When tetragonal ordered In0.75Ga0.25Te (I-42m) is calculated with DFT (r2SCAN), the wavenumber of the lowest-lying optical phonon at the Brillouin zone centre (negative if imaginary) is -34.28 cm⁻¹.

When trigonal ordered Ga0.75Al0.25N (P3m1) is calculated with PET-OMat-S (machine-learned potential), the formation energy is -0.75 eV per atom.

When In (Im-3m) (started as I4/mmm) is calculated with DFT-PBEsol, the near-Fermi-level density of states (DOS, window half-width ≈ 0.2 eV) is 0.454 states/eV per atom, the mean carrier speed at the Fermi energy is 15.36 10⁵ m/s, the elastic stiffness coefficient c11 is 42.16 GPa, the elastic stiffness coefficient c12 is 44.99 GPa, the elastic stiffness coefficient c44 is 12.16 GPa and the ΔE vs. BCC is 0.00 meV atom⁻¹.

When orthorhombic In2GaP3 (indium gallium phosphide) (Imm2) (uniaxial strain ε = -0.8% along [001]) is calculated with DFT (LDA), the calculated smallest direct gap is 0.656 eV.

When trigonal Al5GaP6 (aluminum gallium phosphide) (P31m) (-1.6% (0001) biaxial strain) is calculated with r2SCAN+D3(BJ)-ATM, the strain energy per atom is 6.944 meV atom⁻¹ and the avg. in-plane stress (+ = tension) is -3.499 GPa.

We ran DFT-PBE on tetragonal La2 N1 P1 (P4/mmm) and found that its K_0 is 86 GPa.

We ran GFN1-xTB (tight binding) on orthorhombic ordered Ge0.25Si0.75 (Imm2) ((010) plane strained biaxially by +1.5%, remaining dimensions unchanged) and found that its strain energy per atom is 5.898 meV atom⁻¹ and its avg. in-plane stress (+ = tension) is 2.671 GPa.

In the lab, unstrained TiO2 (anatase, I41/amd) shows an electron mass of 1 m_e (single crystal). We ran LAK on titanium dioxide-II (uniaxial strain ε = +1.6% along [001]) (remark: doubtful) and found that its conduction-band effective mass is 2.04 mₑ.

When orthorhombic Ca2ZrSnO6 (calcium zirconium tin oxide) (Pmm2) is calculated with DFT-PBE, the density ρ is 4.536 g/cm³, the mean nearest-neighbour distance is 2.107 angstrom, the a-axis length is 4.071 angstrom, the b-axis length is 8.135 angstrom, the cell parameter along the c axis is 4.268 angstrom and the avg. NN distance at the Zr site (5 neighbors) is 2.054 angstrom.

We ran rev-vdW-DF2 on Pt3TeSe5 (P31m) and found that its near-Fermi-level density of states (DOS, window half-width ≈ 0.2 eV) is 0.296 states/eV per atom.

When triclinic Al7 As3 P1 Sb3 (P1) is calculated with PET-OMat-S+D3(BJ) (machine-learned potential), the K_0 is 66 GPa.

When tetragonal SnCd3S4 (tin cadmium sulfide) (P4/mmm) is calculated with rev-vdW-DF2, the formation energy is -0.60 eV per atom.

When orthorhombic PtAgCu intermetallic (Imm2) (3 GPa) is calculated with DFT (LDA), the atomic volume is 13.8 Å3/atom.

We ran DFT (LDA) on orthorhombic Ca2ScTaO6 (calcium scandium tantalum oxide) (Pmm2) (remark: doubtful) and found that its conduction-band effective mass is 0.78 mₑ.

We ran DFT-PBE on rhombohedral InGaO3 (indium gallium oxide) (R-3) and found that its wavenumber of the lowest-lying optical phonon at the Brillouin zone centre (negative if imaginary) is 124.5 cm⁻¹.

Experimentally, Al (Fm-3m) has a volume of 16.41 Å³/atom (diffraction). When body-centered cubic aluminum is calculated with revPBE, the atomic volume is 17.2 Å3/atom.